DFT results

Experimentally, NbSe2 (P63/mmc) has a volume of 21.44 Å³/atom (diffraction). With HSE06+D3(BJ), we obtain for 2H-niobium(IV) selenide (space group P6₃/mmc) a volume of 21 Å³ per atom.
Experiment gives Cu2GeSe3 (Cc) at ambient pressure a volume of 21.48 Å³/atom (293 K, diffraction). Calculations on copper germanium selenide (Cu₂GeSe₃) (space group Fdd2) (at 6 GPa) with DFT (PBEsol) yield a volume of 20 Å³ per atom.
Calculations on Ir₇Ta (space group Fm3̄m) with PET-OMat-S (machine-learned potential) yield a volume of 15 Å³ per atom.
Calculations on ordered Cd₀.₆Hg₀.₄S₀.₆Te₀.₄ (space group I4̄m2) with Stillinger-Weber (force field) yield a volume of 28 Å³ per atom.
In experiments on YNbO4 (C2/c) at ambient pressure, the volume is 12.22 Å³/atom (diffraction). Calculations on tetragonal yttrium orthoniobate (at 4 GPa) with HSE06 hybrid DFT yield a volume of 12 Å³ per atom.
Measurements on MoN (P63mc) find a volume of 10.01 Å³/atom (diffraction). With r2SCAN meta-GGA, we obtain for NaCl-type molybdenum mononitride a volume of 10 Å³ per atom.
With r2SCAN meta-GGA, we obtain for MgZn3W4S16 (space group C2) a volume of 22 Å³ per atom.
Calculations on Sc2C (space group P-3m1) (-1.5% biaxial strain in the (0001) plane) with CHGNet 0.3.0 (machine-learned potential) yield a volume of 18 Å³ per atom.
With OFR2, we obtain for PdIrHf (space group Cmcm) a volume of 17 Å³ per atom.
With DFT (PBEsol), we obtain for AsSnPS₆ (space group R3) a volume of 20 Å³ per atom.
Calculations on MnCr₃Se₈ (space group R3̄m) (-3% biaxial strain in the (0001) plane) with r2SCAN+rVV10 yield a volume of 20 Å³ per atom.
Calculations on HfTe₃Se (space group Ama2) with DFT (PBEsol) yield a volume of 28 Å³ per atom.
With SevenNet-0 (machine-learned potential), we obtain for Mg4Rh2PtAu (space group R-3m) a volume of 16 Å³ per atom.
Calculations on AuRhV (space group I4mm) with DFT (PBEsol) yield a volume of 15 Å³ per atom.
With optB88-vdW, we obtain for CsCl-type AlIr (-0.75% biaxial strain in the (111) plane) a volume of 14 Å³ per atom.
With r2SCAN meta-GGA, we obtain for BaRhO6Br (space group P312) a volume of 15 Å³ per atom.
Calculations on Sr₆TeS₄Se (space group C2/m) (at 2 GPa) with HSE06 hybrid DFT yield a volume of 29 Å³ per atom.
Calculations on ordered Cd₀.₂₅Zn₀.₇₅Se₀.₅Te₀.₅ (space group R3m) with DFT (PBEsol) yield a volume of 22 Å³ per atom.
With PET-OMAD-S (machine-learned potential), we obtain for 3R-CuYO₂ a volume of 15 Å³ per atom.
With PET-OMat-S (machine-learned potential), we obtain for Ti₈C₂N₃ (space group C2/m) a volume of 12 Å³ per atom.
With EAM (force field), we obtain for TiTaCu5Pt (space group Pmm2) (-3.6% biaxial strain in the (001) plane) a volume of 13 Å³ per atom.
Calculations on Al₅Cr₂V₂ (space group Immm) (-1% biaxial strain in the (001) plane) with PET-OMat-S (machine-learned potential) yield a volume of 14 Å³ per atom.
With DFT-LDA, we obtain for MnAu5Ag2 (space group I4/mmm) a volume of 16 Å³ per atom.
Calculations on Ta4Ga3Al (space group Pmm2) (+1.5% uniaxial strain along [001]) with DFT (PBEsol) yield a volume of 16 Å³ per atom.
With PET-MAD-S 1.6 (machine-learned potential), we obtain for In2CO (space group R-3m) (+1.6% biaxial strain in the (0001) plane) a volume of 15 Å³ per atom.
Calculations on Ru2P2SeS (space group P-1) (P-1 order with 57% unlike pairs) with PET-OMAD-S (machine-learned potential) yield a volume of 15 Å³ per atom.
With rev-vdW-DF2, we obtain for PtSnS₄ (space group P3m1) (-3% biaxial strain in the (0001) plane) a volume of 21 Å³ per atom.
Calculations on ordered NbS₀.₅Se₀.₅Te (space group P3m1) with r2SCAN+D3(BJ) yield a volume of 24 Å³ per atom.
Calculations on CdLi₂SiS₂Te₂ (space group C2) with DFT (PBEsol) yield a volume of 24 Å³ per atom.
As measured, C4H12F4O2S2Sn2 (P-1) at ambient pressure has a volume of 11.90 Å³/atom (100 K, diffraction). With r2SCAN+D3(BJ)-ATM, we obtain for C4H12F4O2S2Sn2 (space group P-1) (at 4.5 GPa) a volume of 9 Å³ per atom.
Calculations on Ru₂CaBa₃Se₉ (space group P3̄m1) with MACE-MPA-0 (machine-learned potential) yield a volume of 28 Å³ per atom.
With SCAN+rVV10, we obtain for TeAs₂ (space group P3̄m1) (-0.75% uniaxial strain along [1-100]) a volume of 24 Å³ per atom.